Calculated properties

[r²SCAN0] A15 trivanadium silicide: E_f = -0.55 eV atom⁻¹; vs observed: formation enthalpy = -154.9 kJ/mol (cubic)
[r²SCAN+rVV10] Ba6RhP2 (C2/m): E_f = -0.75 eV atom⁻¹
[r²SCAN] BaLa2Pt (R3m): E_f = -0.63 eV atom⁻¹
[AM05] orthorhombic zinc monoantimonide (Pbca, #61): E_f = 0.01 eV atom⁻¹; vs observed: formation enthalpy = -3.6 kcal/mol (298 K)
[r²SCAN+rVV10] C6H4Br5Mo2S4 (R-3, #148): E_f = -0.15 eV atom⁻¹
[r²SCANh] Ti2AlN MAX phase: E_f = -1.30 eV atom⁻¹
[r²SCAN+rVV10] Tl3Y3USe8 (R-3m, #166): E_f = -1.57 eV atom⁻¹
[r²SCAN] RbKBiF6 (P-31c, #163): E_f = -2.60 eV atom⁻¹
[r²SCAN] Sm5Rh4 (Pnma, #62): E_f = -0.75 eV atom⁻¹; vs observed: formation enthalpy = -598.5 kJ/mol (direct synthesis calorimetry at 1273 K)
[r²SCAN] ordered Hf2.5Ti0.5Fe2 (P4/mmm, #123): E_f = -0.08 eV atom⁻¹
[r²SCAN+rVV10] YBiSe (P4/nmm): E_f = -1.41 eV atom⁻¹
[PBE0] C15 HoPt2: E_f = -1.23 eV atom⁻¹